Simulation summary

V3O7 [P21/c]; HSE06; theoretical Eg (direct): 1.98 eV
NaLa2Al3Hf2O12 [#142]; HSE06; theoretical Eg (direct): 5.76 eV; density: 6.04 g/cc; E_hull (compound itself excluded from the hull): 18 meV per atom
Zn4Ta2O9 [#165]; HSEsol; theoretical Eg (direct): 4.85 eV; density: 7.95 g/cc; E_hull (compound itself excluded from the hull): 34 meV per atom
Pd2S3 [#59]; HSE06; theoretical Eg (direct): 1.22 eV
PbHg3In2Te8 [P-4]; HSE06; theoretical Eg (direct): 0.24 eV
ordered Bi2Se1.5S1.5 [#26]; r2SCAN+rVV10; theoretical Eg (direct): 1.37 eV
K2Zn13Te14 [#115]; r2SCAN; theoretical Eg (direct): 1.50 eV
ordered Mg0.5Zn0.5SiP2 [#82]; HSE06; theoretical Eg (direct): 2.01 eV
Sr3(BO3)2 [R-3c]; HSE06; theoretical Eg (direct): 6.32 eV
GaAsO4 [#20]; HSE06; theoretical Eg (direct): 5.44 eV; theoretical Eg (with SOC): 5.44 eV
SrCaBN2Cl [#62]; HSE06; theoretical Eg (direct): 4.20 eV
CdIn2Zr2S8 [#44]; HSE06; theoretical Eg (direct): 2.11 eV
ordered In0.5Ga0.5As [#31]; HSE06; theoretical Eg (direct): 0.75 eV; theoretical Eg (with SOC): 0.65 eV [measured: In0.5Ga0.5As (alloy): band gap = 0.8 eV (polycrystal, 100 K, direct, n = 5e16 to 2.5e18 cm-3, photoconductivity); In0.5Ga0.5As (alloy, F-43m): band gap = 0.81 eV]
LiGaZrSn2Ta2O13 [#20]; HSE06; theoretical Eg (direct): 4.89 eV; theoretical Eg (with SOC): 4.89 eV; density: 7.11 g/cc; E_hull (compound itself excluded from the hull): 41 meV per atom
RbKSn2O3 [#166]; HSE06; theoretical Eg (direct): 1.59 eV; theoretical Eg (with SOC): 1.49 eV
Zn2GaTaN4 [#61]; HSE06; theoretical Eg (direct): 3.50 eV; theoretical Eg (with SOC): 3.43 eV
K2NaVSe4 [#70]; HSE06; theoretical Eg (direct): 2.18 eV; theoretical Eg (with SOC): 2.14 eV
Sc2Sn3Br12 [P21/m]; HSE06; theoretical Eg (direct): 3.40 eV; theoretical Eg (with SOC): 3.32 eV
Y2Si2O7 [#12]; HSE06; theoretical Eg (direct): 5.64 eV
LiCl·H2O [#63]; HSE06; theoretical Eg (direct): 5.62 eV
NaCu3Sn2O6 [C2/m]; HSE06; theoretical Eg (direct): 1.82 eV; theoretical Eg (with SOC): 1.81 eV; density: 5.71 g/cc; E_hull (compound itself excluded from the hull): -13 meV per atom [measured: NaCu3Sn2O6 (C2/c): band gap = 2.2 eV (powder, diffuse reflectance at room temperature)]
MgTi2O2(AsO4)2 [#14]; HSE06; theoretical Eg (direct): 5.15 eV
triclinic CaSi2O5; HSE06; theoretical Eg (direct): 7.18 eV
RbCa2Mo2O8(OH)·H2O [Cc]; HSE06; theoretical Eg (direct): 5.98 eV; theoretical Eg (with SOC): 5.98 eV; density: 3.20 g/cc; E_hull (compound itself excluded from the hull): -1 meV per atom
ZnBeS2 [#122]; HSE06; theoretical Eg (direct): 4.12 eV
YTeBr [#62]; r2SCAN+rVV10; theoretical Eg (direct): 1.36 eV
BiRuS [#61]; HSE06; theoretical Eg (direct): 1.14 eV; theoretical Eg (with SOC): 1.08 eV
InAlO3 [P63/mmc]; HSE06; theoretical Eg (direct): 4.39 eV
Ag3Zn2TaO6 [#12]; HSE06; theoretical Eg (direct): 2.64 eV; theoretical Eg (with SOC): 2.60 eV
GaSnSbO6 [P42nm]; HSE06; theoretical Eg (direct): 3.13 eV; theoretical Eg (with SOC): 3.13 eV; density: 6.73 g/cc; E_hull (compound itself excluded from the hull): -6 meV per atom
W2Re3O2N8H5 [#8]; HSE06; theoretical Eg (direct): 2.64 eV
ordered Mg0.5Zn0.5Al2O4 [#51]; r2SCAN; theoretical Eg (direct): 5.32 eV